MACE-MPA-0 (machine-learned potential) run on Ga2Al2PSb3 in C2 (remark: without LO-TO splitting) finished: maximum zone-center phonon frequency (no LO-TO splitting) = 374 1/cm
AM05 run on orthorhombic Cu2CdSnTe4 in Pmm2, No. 25 finished: calculated band gap = 0.00 eV
r2SCAN+D3(BJ) run on orthorhombic BNH5Br in Cmc2_1, No. 36 finished: lowest photon energy hν with α ≥ 10 μm⁻¹ = 6.431 eV, reflectance at 589 nm = 7.106 %, refractive index at a wavelength of 589 nm = 1.727, absorption index k at 589 nm = 0.000, refractive index at a wavelength of 193 nm = 2.250, absorption index k at 193 nm = 0.144
PBEsol+DMFT run on orthorhombic LiMgFeO3 in Imm2, No. 44 finished: maximum PM-phase persistent d-shell moment = 4.702 Bohr magnetons, largest instantaneous d-shell moment m_inst = 4.728 Bohr magnetons
PET-OMat-S (machine-learned potential) run on tetragonal Mn6ZnSnN2 in P4/mmm, No. 123, +3% uniaxial strain along [100] finished: average volume per atom = 11.8 Å³ per atom
r2SCAN meta-GGA run on MgMoMn2B4 in Pmmm finished: density ρ = 5.929 g/cm^3, mean nearest-neighbour distance = 1.998 Å, unit-cell edge length a = 2.954 Å, unit-cell edge length b = 2.965 Å, c-axis lattice parameter = 8.742 Å, ⟨dNN⟩ (Mo site, 12-fold coordination) = 2.342 Å
DFT (PBEsol) run on monoclinic Cu2CdSiS4 in C2, No. 5 finished: calculated band gap = 1.20 eV [experiment: Cu2CdSiS4 (orthorhombic, Pmn21): band gap 2.45 eV]
DFT (PBEsol) run on bcc iron finished: orbital moment of the most magnetic element = 0.043 Bohr magnetons
SCAN run on trigonal CaMg2Hf9P3 in P-3m1, No. 164 finished: DOS within ~0.4 eV of EF = 0.643 states/eV per atom
DFT (PBEsol) run on tetragonal Nb5Mo4Fe in P4/mmm, No. 123 finished: average volume per atom = 15.9 Å³ per atom
PET-MAD-S 1.6+D3(BJ) (machine-learned potential) run on rhombohedral In2Al5Sb6As in R3m, No. 160 finished: bulk modulus = 52 GPa
rVV10 run on V2MoTe6 in C2/m finished: formation energy per atom = -0.21 eV per atom
DFT (PBEsol) run on SnPtO4 in I41md (remark: without LO-TO splitting) finished: maximum zone-center phonon frequency (no LO-TO splitting) = 768 1/cm
PET-OMAD-S (machine-learned potential) run on orthorhombic Hf3SiC in Cmcm, No. 63 finished: average volume per atom = 16.1 Å³ per atom
SCAN run on orthorhombic Hf7AlC2N2 in Pmm2, No. 25 finished: DOS within ~0.4 eV of EF = 0.462 states/eV per atom
HSE06+D3(BJ) run on C5H5BrNO4Re in P-1, at 1 GPa finished: calculated band gap = 4.10 eV
r2SCAN meta-GGA run on orthorhombic Hf3W in Immm, No. 71, on the lattice of Ta3W finished: DOS within ~0.2 eV of EF = 0.990 states/eV per atom, average Fermi velocity = 4.241 10⁵ m/s, modulus of rigidity (Hill average) = 75.02 GPa, aggregate Young's modulus Y (VRH) = 201.0 GPa, Poisson's ratio (Voigt–Reuss–Hill average) = 0.340, aggregate compressional wave velocity VP = 4.250 km s⁻¹
MACE-MPA-0 (machine-learned potential) run on orthorhombic Ru2PtPdNi4 in Pmm2, No. 25 finished: bulk modulus = 228 GPa
DFT (PBEsol) run on rhombohedral KNaLiCu3P2 in R3m, No. 160 (remark: without LO-TO splitting) finished: maximum zone-center phonon frequency (no LO-TO splitting) = 397 1/cm
r2SCAN meta-GGA run on Sc2In2P3F3 in C2 finished: median photon energy of the optical transitions = 3.684 eV
PET-OMat-S (machine-learned potential) run on In2Al4Sb3As3 in P3m1 finished: average volume per atom = 28.7 Å³ per atom
HSE06 hybrid DFT run on InCu3Se2 in C2/m (remark: doubtful) finished: average electron effective mass = 0.35 m_0
DFT (PBEsol) run on tetragonal Y4Rh2Co2BC in I4/mmm, No. 139 finished: unit-cell edge length a = 6.924 Å, c-axis lattice parameter = 7.195 Å, density ρ = 6.761 g/cm^3, mean nearest-neighbour distance = 2.289 Å, minimum first-shell coordination distance d_min of Co = 1.775 Å, maximum distance from Co to its first-shell neighbors = 1.822 Å
MS1 run on hexagonal Ti4AuAsP2 in P-6m2, No. 187 finished: DOS within ~0.2 eV of EF = 0.773 states/eV per atom
TASK run on trigonal bismuth(III) selenide in P31c, No. 159, -1% biaxial strain in the (10-10) plane finished: calculated band gap = 1.47 eV [experiment: unstrained Bi2Se3 (quintuple-layer structure, R-3m): band gap 0.3 eV (ARPES)]
PET-OMat-S (machine-learned potential) run on TiNb5C3 in R3 finished: frequency of the lowest Γ-point optical mode (negative values denote imaginary frequencies) = 165.2 1/cm
r2SCAN meta-GGA run on orthorhombic Al4NAs3 in Amm2, No. 38, at 4 GPa finished: DOS within ~0.2 eV of EF = 0.079 states/eV per atom
r2SCAN-L run on tetragonal ordered Nb0.375Ta0.625 in P4/mmm, No. 123 finished: DOS within ~0.2 eV of EF = 1.425 states/eV per atom
revTPSS run on Na2LiWO3F3 in R3 (remark: doubtful: it includes the strain energy of another functional's geometry) finished: formation energy per atom = -2.45 eV per atom
PET-OMat-S (machine-learned potential) run on Fe2Ni9Cu in P4/mmm (remark: without LO-TO splitting) finished: maximum zone-center phonon frequency (no LO-TO splitting) = 284 1/cm
HSE06 hybrid DFT run on CdHg3Zn4Se8 in P3m1, on the lattice of CdHg3Zn4S8 finished: calculated smallest valence-to-conduction band gap at the same k-point = 0.944 eV
DFT (PBEsol) run on BaPbRhGe2 in I4mm finished: DOS within ~0.2 eV of EF = 0.370 states/eV per atom, modulus of rigidity (Hill average) = 37.09 GPa, aggregate Young's modulus Y (VRH) = 96.12 GPa, stiffness matrix element C11 = 139.5 GPa, stiffness matrix element C12 = 44.77 GPa, stiffness matrix element C13 = 52.79 GPa